Computed values

- In6P5As in C222: PBE0@PBE calculated widest DOS gap near the Fermi level EF 1.687 eV, calculated gap between the highest occupied and lowest unoccupied levels 1.687 eV
- chalcopyrite CuInSe2 in I-42d: r2SCAN+D3(BJ) mean atomic volume 24 Å3/atom; vs experimental value: volume = 24.24 Å³/atom (diffraction)
- RuAs in Pnma, (0 0 1) facet, slab thickness = 6.3 Å: DFT (PBEsol) average DOS within approximately ±0.2 eV of the Fermi level 0.734 states/eV per atom
- GaIn2Sb3 in P3m1: r2SCAN meta-GGA calculated bandgap 0.0 eV